Simulation summary

With r2SCAN+rVV10, we obtain for CdSn3O4 (space group Pmm2) (at 4.5 GPa) a density of states within about 0.2 eV of the Fermi level of 0.094 states/eV per atom. Calculations on LuLaRu6Si4 (space group P6/mmm) (at 3 GPa) with PBE yield a calculated band gap of 0.0 eV. Calculations on KRb3Ni2O4 (space group Amm2) (-1.2% biaxial strain in the (001) plane) with WC (remark: doubtful: it includes the strain energy of another functional's geometry) yield an energy relative to the unstrained cell of -4.715 meV/atom. With optB88-vdW, we obtain for TiNbN2 (space group P-6m2) (+2% uniaxial strain along [0001]) a volume of 10 Å³/atom. Experimentally, GaTe (C2/m) has a volume of 29.94 Å³/atom (diffraction). With LDA, we obtain for hexagonal GaTe a volume of 29 Å³/atom. Calculations on Sc2CH2 (space group I-4m2) with rSCAN yield a mean electron effective mass of 1.87 m_e. Calculations on Li4AgInSn2 intermetallic (space group R-3m) (+1.5% uniaxial deformation along [11-20]) with LDA yield a density of states within about 0.2 eV of the Fermi level of 0.332 states/eV per atom. With r2SCAN, we obtain for Ta2S5 (space group P2/m) (at 3 GPa) a volume of 24 Å³/atom. Calculations on LiInTe2 (lithium indium telluride) (space group P-4m2) with revPBE yield a bulk modulus of 23 GPa. With PBE, we obtain for ZrPt3Se8 (zirconium platinum selenide) (space group C2/m) (+3% uniaxial deformation along [001]) a density of states within about 0.4 eV of the Fermi level of 0.264 states/eV per atom. With rev-vdW-DF2, we obtain for Ta3Nb3C2As4 (space group P-3m1) a density of states within about 0.4 eV of the Fermi level of 0.702 states/eV per atom. Measurements on InF3 (R-3c) find a band gap of 8.2 eV. Calculations on InF3 (indium fluoride) (space group R-3c) with GW (G₀W₀@PBE) yield a calculated smallest direct gap of 7.211 eV. With PBEsol, we obtain for cubic antiperovskite Ca3NBi a lowest optical phonon at the zone centre (negative if imaginary) of 98.01 cm⁻¹. With PBE, we obtain for Mn2CoCuSb2 (manganese cobalt copper antimonide) (space group R3m) a formation energy of 0.0 eV/atom. With LDA, we obtain for VTa2NbN4 (vanadium tantalum niobium nitride) (space group P3m1) a volume of 12 Å³/atom. Calculations on Ir3Te5Se (space group Cm) (under biaxial strain of +0.8% in the (010) plane) with PBE yield a longest distance from Ir to its first shell of neighbours of 2.755 Å and a strain normal to the (010) plane of -0.503 %.